We ran r²SCAN on Cu3AsS4 (P-43m) and found that its K$_{0}$ is 80 GPa.
We ran r²SCAN on B$_{3}$CuLi$_{3}$O$_{7}$ (P-1, no. 2) and found that its volume per atom is 9.7 Å³ per atom.
When the (100) face of BPSi$_{2}$ (I-42d, no. 122) is calculated with r2SCAN+rVV10, the surface energy γ is 1.89 J/m².
We ran HSE on As$_{4}$Si$_{3}$ (I-42m, no. 121) and found that its calculated direct gap E$_{g}$^dir is 1.15 eV.
When barium tantalum oxide (Ba$_{2}$Ta$_{2}$O$_{7}$) (Fd-3m, no. 227) is calculated with HSE, the calculated direct gap E$_{g}$^dir is 2.38 eV.
We ran r²SCAN on SbSc$_{5}$Te$_{5}$ (Cm, no. 8) (without spin polarization) and found that its ρ$_{calc}$ is 5.42 g/cm3, its atomization energy per atom is 4.44 eV atom⁻¹ and its total density of states (TDOS) at E$_{F}$ is 0.47 per eV per atom.
When pyrite-type OsS2 (Pa-3) is calculated with r²SCAN, the volume per atom is 14.9 Å³ per atom. As measured, it has a volume of 14.79 Å³/atom (diffraction).
When the (013) surface of MnPd2 (Pnma) is calculated with r²SCAN, the surface energy γ is 1.57 J/m².